First-principles data

Q: What does DFT-PBE give for the ZrTaB2 (10-10) surface (R-3m) (film 3.9 angstroms in thickness)?
A: The work function is 3.8 eV.

Task: estimate the DFT-PBE result for V_Ba^{×} in BaO2 (Immm) (24-atom simulation cell, -1.6% equibiaxial strain parallel to (100)).
Answer: net spin moment of the cell 2 μB and largest spin moment on one atom 0.205 μB

Task: estimate the HSE06@PBE result for the GaAlPSb (11-20) surface (R3m) (film 4.1 angstroms in thickness).
Answer: calculated band gap 2.3 eV

Task: estimate the SevenNet-l3i5 (machine-learned potential) result for Li2AgGe (R-3m).
Answer: volume 16 Å³ per atom
When it is measured, the volume is 15.20 Å³/atom (150 K, diffraction).